Computed values

PET-OMat-S (machine-learned potential) predicts that monoclinic HfTiYZr [Cm] has a ΔHf of 0.1 eV per atom.
PET-OMat-S (machine-learned potential) gives orthorhombic scandium monogermanide [Cmcm] a ΔHf of -0.8 eV per atom.
GGA-PBE gives monoclinic AlCdGa3O8Zn [Cm] a ΔHf of -1.8 eV per atom.
LDA predicts that monoclinic C5GeSi5Sn [Pm] (remark: doubtful: it includes the strain energy of another functional's geometry) has a ΔHf of 0.2 eV per atom.
BLYP predicts that monoclinic Au2CuPt3 [C2/m] (remark: doubtful: it includes the strain energy of another functional's geometry) has a ΔHf of 0.0 eV per atom.
SevenNet-l3i5 (machine-learned potential) predicts that orthorhombic GdY5 [Amm2] has a ΔHf of 0.0 eV per atom.
SevenNet-0 (machine-learned potential) gives tetragonal Al2GaInSb4 [I-42m] a ΔHf of -0.2 eV per atom.
RPBE predicts that rhombohedral MoN3Ta2 [R32] has a ΔHf of -0.7 eV per atom.
GGA-PBEsol predicts that Co2Ni3 [Immm] has a ΔHf of 0.0 eV per atom.
PBE+D3(BJ) gives β-InSe [P63/mmc] a ΔHf of -0.5 eV per atom. When InSe (phase not stated) is measured, the formation enthalpy is -118 kJ/mol (powder, 298.15 K, uncertainty 13 kJ/mol, auxiliary data not documented, oxygen combustion calorimetry).
SevenNet-0 (machine-learned potential) predicts that orthorhombic tridymite (silica) [C2221] has a ΔHf of -2.8 eV per atom. When SiO2 (cristobalite) is measured, the formation enthalpy is -909.5 kJ/mol (298 K, marked uncertain).
LDA gives orthorhombic Ag2CuS2TaTe2 [Cmm2] a ΔHf of -0.4 eV per atom.
WC gives YAlO3 [R-3c] (remark: doubtful: it includes the strain energy of another functional's geometry) a ΔHf of -3.5 eV per atom. As measured, YAlO3 (perovskite, Pnma) has a formation enthalpy of -1813.4 kJ/mol (298 K).
GGA-PBE predicts that monoclinic Ba2F8FeNi [Cm] has a ΔHf of -3.0 eV per atom.
MACE-MPA-0+D3(BJ) (machine-learned potential) gives monoclinic hafnium titanate [Pc] a ΔHf of -3.5 eV per atom. Experiment gives HfTiO4 (orthorhombic alpha-PbO2 type, disordered, Pbcn) a formation enthalpy of -2034 kJ/mol (powder, 298 K, oxide-melt solution calorimetry with tabulated oxide enthalpies).
MACE-MPA-0 (machine-learned potential) predicts that rhombohedral Mn2PSbSe6 [R3] (remark: doubtful: it includes the strain energy of another functional's geometry) has a ΔHf of -0.3 eV per atom.